Calculated properties

Task: estimate the MACE-MPA-0 (machine-learned potential) result for the neutral N interstitial in Cu [Fm-3m] (relative to the pure elements, supercell of 27 atoms).
Answer: defect formation energy 2.00 eV

Q: What does DFT (PBEsol) give for ordered Al0.5Ga0.5As [Cm]?
A: The lattice constant a is 14.91 Å, the lattice constant b is 4.015 Å, the lattice constant c is 9.578 Å and the β of the conventional cell is 105.8 °.

Task: estimate the WC result for a (110)-oriented surface of B2 AlCo [Pm-3m] (22.2 Å thick).
Answer: density of states within about 0.2 eV of the Fermi level 0.491 states/eV per atom

Q: What does DFT-LDA give for a 2D form of HfSSe [P3m1] (5L) (remark: doubtful)?
A: The electron affinity is 5.94 eV.

Task: estimate the PET-OMAD-S (machine-learned potential) result for PdSn4 [Ccce].
Answer: volume 23.5 Å³ per atom
When it is measured, the volume is 23.55 Å³/atom (diffraction).

Task: estimate the PET-OMat-S (machine-learned potential) result for a (001)-oriented surface of CoFe2Ni [Cmcm] (8.1 Å thick).
Answer: surface energy 2.06 J/m²

Task: estimate the DFT (PBE) result for a (11-20)-oriented surface of O2SeY2 [P-3m1] (3.8 Å thick).
Answer: ionization potential 4.91 eV

Q: What does r2SCAN meta-GGA give for the neutral Si vacancy (site 12 of 15) in ordered Ge0.0625Si0.9375 [Cm] (supercell size: 48 atoms) (remark: doubtful: the moment doesn't fit the electron count, so bands are partly filled on this k-mesh)?
A: The theoretical gap between filled and empty levels is 0.000 eV.

Q: What does r2SCAN meta-GGA give for a (10-10)-oriented surface of wurtzite CSi (hydrogen-terminated film, 8.0 Å thick)?
A: The electron affinity is 1.78 eV.

Q: What does DFT-LDA give for CuPSiZr [P4/nmm]?
A: The density of states within about 0.2 eV of the Fermi level is 0.166 states/eV per atom.

Task: estimate the SevenNet-0 (machine-learned potential) result for Nb2O8TiV [Immm].
Answer: shear modulus (Hill average) 57.60 GPa, Young's modulus (Hill average) 154.0 GPa, highest zone-centre vibration of the computed cell 643.4 cm⁻¹, energy of mixing from VNbO4 and TiNbO4 in the Cmmm structure -22.16 meV/atom, Poisson's ratio (Hill average) 0.337 and longitudinal speed of sound in a polycrystal 6.917 km/s

Task: estimate the PET-MAD-S 1.6+D3(BJ) (machine-learned potential) result for a (110)-oriented surface of CaC2-type BaO2 (8.0 Å thick).
Answer: surface energy 0.64 J/m²

Q: What does r2SCAN meta-GGA give for the neutral La vacancy in FeB-type LaSi [Pnma] (supercell size: 32 atoms) (remark: doubtful: the average over energy may be far from the value at the Fermi level itself, and can even change the other way)?
A: The density of states within about 0.4 eV of the Fermi level is 0.750 states/eV per atom.

Task: estimate the WC result for a (11-20)-oriented surface of CuPt-ordered InSb0.5As0.5 [R3m] (6.7 Å thick).
Answer: surface energy 0.50 J/m²

Q: What does DFT (PBEsol) give for LaMg3 [Fm-3m]?
A: The lattice constant a is 7.426 Å.
When it is measured, a = 7.48 Å (BiF3 type (D03)).

Task: estimate the LDA (VWN) result for a sheet of alpha-PtO2 [P-3m1] (3 layers).
Answer: hole mass (harmonic mean over directions) 1.944 m_e

Q: What does DFT (PBE) give for a (010)-oriented surface of ordered NbW0.5Mo1.5 [Cmm2] (9.0 Å thick)?
A: The work function is 4.53 eV.

Q: What does LAK give for Co2Ni2As3P [Pmm2] (remark: doubtful: it includes the strain energy of another functional's geometry)?
A: The energy of mixing from CoNiAs2 and CoNiP2 in the Pmma structure is 9.911 meV/atom.

Task: estimate the DFT (PBEsol) result for a (010)-oriented surface of N3Sc2Y [Immm] (9.4 Å thick).
Answer: ionization potential 3.39 eV

Q: What does DFT (PBE) give for a (001)-oriented surface of HfNbO4 [P2_1/c] (5.3 Å thick)?
A: The surface energy is 1.03 J/m².

Task: estimate the DFT (PBE) result for a (11-20)-oriented surface of ferroelectric LiO3Ta [R3c] (7.7 Å thick).
Answer: ionization potential 7.08 eV

Task: estimate the MACE-MPA-0 (machine-learned potential) result for the neutral Zn vacancy (next to 2 Ti, 2 V and 8 Zn) in TiVZn6 [P4/mmm] (relative to the pure elements, supercell of 32 atoms).
Answer: defect formation energy 1.66 eV

Q: What does SCAN give for a (001)-oriented surface of ordered Si0.5Ge0.5 [Pmma] (hydrogen-terminated film, 22.4 Å thick) (remark: doubtful: it includes the strain energy of another functional's geometry)?
A: The surface energy relative to the bulk and H2 molecules is 0.701 J/m².

Task: estimate the HSE06@PBE result for a (11-20)-oriented surface of Li2NbO6Ta [R-3] (7.7 Å thick).
Answer: theoretical smallest direct gap 4.716 eV